Calculated properties

formula	space group	system	method	result	lab value
thortveitite-type In2Si2O7	-	uniaxially strained by +1.2% along [100]	PBEsol	longest distance from Si to its first shell of neighbours 1.645 Å; mean transverse strain -0.390 %	-
β′-AgZn	-	-	PBE	volume 16.2 Å³ per atom	volume 15.72 Å³/atom (diffraction)
Ti3CN2	Cmcm, no. 63	-	PBEsol	formation energy -1.60 eV per atom	-
ordered InP0.625Sb0.375	Pm, no. 6	-	PBE	lattice constant a 8.803 Å; lattice constant b 4.387 Å; lattice constant c 12.43 Å; density 4.978 g/cm³; mean distance to the nearest neighbour 2.634 Å; β of the conventional cell 90.18 °	-
cubic CsSnI3	Pm-3m	-0.8% biaxial strain in the (111) plane	B3PW91	calculated smallest direct gap 1.099 eV	-
Hf2Zr3N5	I4/mmm	-	PBEsol	density 10.01 g/cm³; mean distance to the nearest neighbour 2.250 Å; lattice constant a 3.203 Å; lattice constant c 22.66 Å; mean distance from the Zr site to its 6 nearest neighbours 2.271 Å	-
CuWO3	Pm-3m, no. 221	-	MACE-MPA-0 (machine-learned potential)	shear modulus (Hill average) 74.62 GPa; Young's modulus (Hill average) 199.1 GPa; elastic constant C11 362.8 GPa; elastic constant C12 118.7 GPa; elastic constant C44 53.07 GPa; Poisson's ratio (Hill average) 0.334	-
ordered In0.75Sc0.25N	R3m, no. 160	-	RPBE	calculated band gap 0.41 eV	-